Compound; Symmetry; System; observed; Method; Remark; Result
EuFe₆Co₆C₆; R3̄m; -; -; PBE+U; -; largest atomic spin magnetic moment 6.680 μB
AlN; F-43m; -; AlN (F-43m): smallest direct gap = 5.93 eV (film, spectroscopic ellipsometry); WC; -; calculated minimum direct band gap 4.042 eV
Li2TaNbO6; Amm2; +0.75% biaxial strain in the (100) plane; -; GGA-PBEsol; -; "a-axis length 5.607 Å; unit-cell edge length b 6.611 Å; lattice constant c 7.596 Å; crystallographic density Dx 4.526 g/cm^3; nearest-neighbor distance averaged over all atoms 1.900 Å; shortest Nb–neighbor distance in the first coordination shell 1.779 Å"
Ta₃Ge₂Si₄; Fmm2; fixed W₃Ge₂Si₄ cell; -; r2SCAN meta-GGA; -; "nearest-neighbor distance averaged over all atoms 2.625 Å; mean Ta-site bond distance (CN = 10) 2.650 Å"
Al₄SbAs₂P; P4̄2m; -; -; GW (G₀W₀@PBE); -; calculated VBM–CBM gap 1.16 eV
IrNi₅Cu₂Al₈; Cmmm; under biaxial strain of -1% in the (001) plane; -; GGA-PBEsol; -; "electronic density of states near the Fermi level (within about 0.4 eV) 0.353 states/eV per atom; strain energy Es 2.604 meV atom⁻¹; average of the two in-plane principal stresses (tension taken as positive) -3.538 GPa"
MgTa2O6; P42/mnm; -; -; DFT-LDA; doubtful: it includes the strain energy of another functional's geometry; formation energy -3.32 eV/atom
B₂S₂Te; I4₁md; uniaxial strain ∥ [110]: -1.2%; -; GGA-PBE; -; "a-axis length 6.229 Å; lattice constant c 8.751 Å; crystallographic density Dx 4.174 g/cm^3; nearest-neighbor distance averaged over all atoms 2.008 Å; shortest Te–neighbor distance in the first coordination shell 2.259 Å; d_max from Te to its first coordination shell 2.259 Å"
HfZr₂O₆; C2; -; -; GGA-PBEsol; -; calculated VBM–CBM gap 4.65 eV
TaW₃Mo₂; Cm; uniaxial [010] strain of -3%, laterally clamped; -; r2SCAN meta-GGA; -; calculated VBM–CBM gap 0.00 eV
Y₂CdP₂Br₂; R3m; under biaxial strain of +0.75% in the (0001) plane; -; PET-MAD-S 1.6 (machine-learned potential); -; atomic volume 29.6 Å^3/atom
fluorite-type CoSi₂; -; under biaxial strain of -1.5% in the (111) plane; -; GGA-PBE; -; calculated VBM–CBM gap 0.00 eV
GdFe6Ga2Al4; Immm; -; -; PBE+U; -; "a-axis length 4.974 Å; unit-cell edge length b 8.543 Å; lattice constant c 8.692 Å"
Zn2GeSiN4; P21; +1% biaxial strain in the (001) plane; -; DFT-LDA; -; "a-axis length 5.360 Å; unit-cell edge length b 5.115 Å; lattice constant c 6.228 Å; crystallographic density Dx 5.591 g/cm^3; nearest-neighbor distance averaged over all atoms 1.836 Å; shortest N–neighbor distance in the first coordination shell 1.749 Å"
Pb₂FeTaO₆; Fm3̄m; uniaxial [111] strain of +3%, laterally clamped; unstrained Pb2FeTaO6 (alloy, R3m): ordered moment = 3.08 μB (for Fe, 10 K, neutron powder diffraction); r²SCAN0; not the ground state; largest atomic spin magnetic moment 4.321 μB
SnGe₂N₄; R3m; under biaxial strain of +0.8% in the (0001) plane; -; PET-MAD-S 1.6 (machine-learned potential); -; "strain energy Es 2.115 meV atom⁻¹; average of the two in-plane principal stresses (tension taken as positive) 3.813 GPa"
In₃GaSe₂S₂; R3m; under biaxial strain of -0.5% in the (0001) plane; -; PBE+D3(BJ); -; me* 0.12 m_e
PdAu; R3̄m; under biaxial strain of +2.4% in the (0001) plane; -; EAM (force field); -; "strain energy Es 11.04 meV atom⁻¹; average of the two in-plane principal stresses (tension taken as positive) 4.376 GPa"
NbWAsP₃; Cm; under biaxial strain of +2.4% in the (001) plane; -; r2SCAN meta-GGA; -; calculated VBM–CBM gap 0.00 eV
Li2Ti3NbO8; R-3m; -; -; WC; doubtful: it includes the strain energy of another functional's geometry; formation energy -2.79 eV/atom
Li₂GaBO₄; C2/m; -; -; GGA-PBEsol; -; me* 0.52 m_e
Zn₄S₃Se; P3m1; uniaxial strain ∥ [112̄0]: -1%; -; Stillinger-Weber (force field); -; "strain energy Es 0.496 meV atom⁻¹; uniaxial stress σ (positive in tension) -0.771 GPa"
IrCoPtSi₆; P3m1; at p = 4.5 GPa; -; SCAN; -; electronic density of states near the Fermi level (within about 0.2 eV) 0.224 states/eV per atom
rock-salt PbSe; Fm-3m; -; volume = 28.67 Å³/atom (298 K, diffraction); GGA-PBEsol; -; atomic volume 28.4 Å^3/atom
KLaZr₂O₆; I4̄2m; under biaxial strain of -3.6% in the (001) plane; -; r2SCAN meta-GGA; -; calculated VBM–CBM gap 4.44 eV
CdHg₄S₄Te; R3m; -; -; MACE-MPA-0 (machine-learned potential); -; atomic volume 28.8 Å^3/atom
Ta₆CN₅; P2/m; -; -; GGA-PBE; -; atomic volume 11.0 Å^3/atom
wurtzite CdS; P6₃mc; -; band gap = 2.4 eV (295 K); GW (G₀W₀@PBE); -; calculated minimum direct band gap 2.233 eV
MgHfO₃; Pm3̄m; -; -; r2SCAN meta-GGA; without LO-TO splitting; ω_max(Γ) 678 cm-1
NaCd2; Fd-3m; -; -; r2SCAN meta-GGA; without LO-TO splitting; ω_max(Γ) 172 cm-1
Ga₆AlP₂As₅; Cm; uniaxial strain ∥ [100]: -0.5%; -; GGA-PBE; -; calculated VBM–CBM gap 0.74 eV
GeSSe; Pc; -; -; GGA-PBE; doubtful: it includes the strain energy of another functional's geometry; total energy with respect to the I212121-ordered phase 0.355 meV atom⁻¹